Crystal & Symmetry & System & lab value & Theory & Remark & Calculated electronic band gap [eV] \\
\hline
Mo2Rh & Fd-3m & - & - & HISS & - & 0.00 \\
C$_{3}$NbSiW & P3m1 & - & - & HSE06 hybrid DFT & - & 0.00 \\
CdZnSSe & Pmm2 & -1.2% biaxial strain in the (001) plane & Cd0.5Zn0.5S0.5Se0.5 (wurtzite, P63mc): band gap 2.43 eV (film, 300 K, optical transmission) & HSE06 hybrid DFT & - & 2.00 \\
ordered In$_{0.4}$Al$_{0.6}$As & I-4m2 & 4 GPa & - & r2SCAN+SOC & - & 1.57 \\
NbCuIn2 & P4/mmm & - & - & PBEsol+DMFT & - & 0.00 \\
ordered Rb$_{1.5}$K$_{0.5}$Te & P-4m2 & - & - & r2SCAN meta-GGA & - & 2.30 \\
hafnium vanadium molybdenum oxide (HfV$_{2}$MoO$_{6}$) & R3 & - & - & HSE06 hybrid DFT & doubtful: the run may have ended in a false, metastable or unconverged electronic or spin state & 1.65 \\
lead cadmium selenide (PbCdSe$_{2}$) & R-3m & - & - & HSE06 hybrid DFT & - & 0.98 \\